Calculations on hexagonal close-packed palladium (biaxial ε$_{∥}$ = +2%, (10-10) plane) with PBEsol yield a c lattice constant of 4.650 Å, a calculated density of 11.89 g/cm^3, a nearest-neighbor distance averaged over all atoms of 2.689 Å, a min. Pd–1NN distance of 2.689 Å, a first-shell Pd bond distance (max.) of 2.844 Å and an ε$_{⊥}$ (normal to the (10-10) plane) of -2.195 %. Experimentally, unstrained Pd (Fm-3m) has a density of 12.02 g/cm³ (at STP).

Calculations on Si$_{2}$CGe in P3m1 (under uniaxial strain of -3.6% in the [0001] direction) with r2SCAN yield an average transverse strain of 0.721 %.

With HSE06, we obtain for NaCl-type sodium hydride (biaxial ε$_{∥}$ = -1%, (001) plane) a calculated minimum direct energy gap of 5.799 eV.

With PBEsol, we obtain for TaNbCN in P3m1 (biaxial ε$_{∥}$ = -2.4%, (0001) plane) a lattice constant a of 2.937 Å, a c lattice constant of 5.520 Å, a calculated density of 12.07 g/cm^3, a nearest-neighbor distance averaged over all atoms of 2.176 Å, a min. Nb–1NN distance of 2.168 Å and a first-shell Nb bond distance (max.) of 2.208 Å.

With r2SCAN, we obtain for cubic BaZrO3 in Pm-3m (started as P4mm) a lowest zone-centre optic mode frequency (negative when imaginary) of 104.9 cm^-1, a direction-averaged optical dielectric constant of 4.482, a static refractive index n(0) averaged over directions of 2.117 and a double refraction (n$_{e}$ − n$_{o}$) of 0.000. As measured, it has an electronic permittivity of 4.

Calculations on RuNiSi$_{4}$ in R-3m with PBE yield a lattice constant a of 3.904 Å, a c lattice constant of 19.58 Å, a calculated density of 5.244 g/cm^3 and a nearest-neighbor distance averaged over all atoms of 2.377 Å.

With RPBE+U, we obtain for marshite (cuprous iodide) a harmonic mean of the directional hole effective masses of 0.514 m_0. When it is measured, the hole mass is 1.4 m_e (γ).

With PBEsol, we obtain for Sc$_{2}$InGaSe$_{6}$ in R3 (remark: doubtful: it includes the strain energy of another functional's geometry) a formation energy per atom of -1.01 eV atom⁻¹.

With MACE-MPA-0 (machine-learned potential), we obtain for TiSi$_{3}$C$_{4}$ in P-4m2 a lowest zone-centre optic mode frequency (negative when imaginary) of 156.7 cm^-1.

With HSE06@PBE, we obtain for a two-dimensional (2D) nanosheet of GeS (germanium monosulfide) (strained +0.75% along both in-plane axes) a calculated E$_{g}$ of 2.54 eV.

Calculations on TaVC2 in P4/mmm (on the lattice of TaNbC2) with PW91 yield a DOS near E$_{F}$ (about ±0.2 eV) of 0.589 states/eV per atom and an average band velocity magnitude at E$_{F}$ of 4.605 10⁵ m/s.

With SCAN, we obtain for w-boron nitride a V/N of 5.9 Å³ per atom. Experimentally, BN (F-43m) has a volume of 5.91 Å³/atom (diffraction).

Calculations on KLuS$_{2}$ (potassium lutetium sulfide) in R-3m (biaxial ε$_{∥}$ = +3%, (10-10) plane) with r2SCAN (remark: without LO-TO splitting) yield an ω$_{max}$(Γ) of 277 cm^-1. As measured, unstrained KLuS2 (R-3m) has a highest zone-centre phonon of 287 cm⁻¹ (single crystal, 300 K, Raman).

Calculations on LiNbO$_{2}$ (lithium niobite) in P-3m1 with PBE yield a DOS near E$_{F}$ (about ±0.4 eV) of 0.301 states/eV per atom.

With PET-OMat-S (machine-learned potential), we obtain for FeCdO4 in Imma (at 9 GPa) a V/N of 12.8 Å³ per atom.

With WC, we obtain for Bi$_{2}$MnAlO$_{6}$ in R3 a net magnetic moment μ of 0.40 Bohr magnetons per atom.

With PET-OMat-S (machine-learned potential), we obtain for Cr$_{3}$MnS$_{4}$ in P2/m (remark: not the ground state; without LO-TO splitting) an ω$_{max}$(Γ) of 319 cm^-1.

With PBEsol+D3, we obtain for ordered Si$_{0.25}$Ge$_{0.75}$O$_{2}$ in Immm a harmonic mean of the directional hole effective masses of 1.271 m_0.

Calculations on Cu2O in Pn-3m (+3% biaxial strain in the (001) plane) with PET-OMAD-S+D3(BJ) (machine-learned potential) yield a lowest zone-centre optic mode frequency (negative when imaginary) of 59.15 cm^-1.

Calculations on Mn$_{5}$Pd in P-3m1 with MACE-MPA-0 (machine-learned potential) (remark: without LO-TO splitting) yield an ω$_{max}$(Γ) of 216 cm^-1.

With PBEsol, we obtain for Cs$_{2}$HfS$_{3}$ in P2$_{1}$/m (under uniaxial strain of -1.5% in the [001] direction) a first-shell Hf bond distance (max.) of 2.694 Å and an average transverse strain of 0.400 %.

With r2SCAN, we obtain for Ca$_{3}$Ru$_{2}$MnO$_{9}$ in P1 a net magnetic moment μ of 0.67 Bohr magnetons per atom.

With PBEsol, we obtain for Co$_{2}$GeS$_{2}$Se in P2$_{1}$ (biaxial ε$_{∥}$ = -2.4%, (010) plane) (remark: doubtful) a strain energy of 20.90 meV/atom.

With LDA+U, we obtain for Li$_{4}$CuMnO$_{4}$ in P2/m a DOS near E$_{F}$ (about ±0.2 eV) of 0.301 states/eV per atom, a spin polarization ratio near the Fermi energy of -16.18 % and a maximum site-projected spin moment of 4.108 Bohr magnetons.

With rev-vdW-DF2, we obtain for Ge$_{2}$Bi$_{2}$STe$_{4}$ in R3m an electron effective mass m* of 0.20 m_0.

With r2SCAN, we obtain for 15R-SiC in R3m (+1% biaxial strain in the (0001) plane, other dimensions held) (remark: without LO-TO splitting) an ω$_{max}$(Γ) of 933 cm^-1. In experiments on unstrained SiC (15R, R3m), the highest zone-centre phonon is 965 cm⁻¹ (Raman).

With r2SCAN, we obtain for Sr$_{2}$HfPbO$_{6}$ in P4/mmm an electron effective mass m* of 0.24 m_0.

Calculations on Ba$_{2}$PbSnO$_{6}$ in P4/mmm (biaxial ε$_{∥}$ = -1.5%, (001) plane) with PBEsol yield a lattice constant a of 5.869 Å, a c lattice constant of 4.250 Å, a calculated density of 7.901 g/cm^3, a nearest-neighbor distance averaged over all atoms of 2.238 Å, a min. Sn–1NN distance of 2.027 Å and a first-shell Sn bond distance (max.) of 2.125 Å.

With GFN1-xTB (tight binding), we obtain for α-silicon nitride in P31c (under uniaxial strain of -1% in the [11-20] direction) (remark: doubtful) a harmonic mean of the directional hole effective masses of 2.482 m_0.

With GW (G0W0 from PBE), we obtain for CsPbBrCl$_{2}$ perovskite in P4/mmm a calculated minimum direct energy gap of 2.710 eV. Experiment gives CsPbBrCl2 (alloy, Pnma) a band gap of 2.88 eV.

With r2SCAN, we obtain for Ag$_{2}$PbO$_{2}$ (silver plumbite) in C2/c (biaxial ε$_{∥}$ = -3%, (001) plane) a strain energy of 5.152 meV/atom and an average in-plane normal stress (+ tensile, − compressive) of -1.456 GPa.

Calculations on PtNiGe$_{2}$ in Pmc2$_{1}$ with LDA yield a V/N of 14.3 Å³ per atom.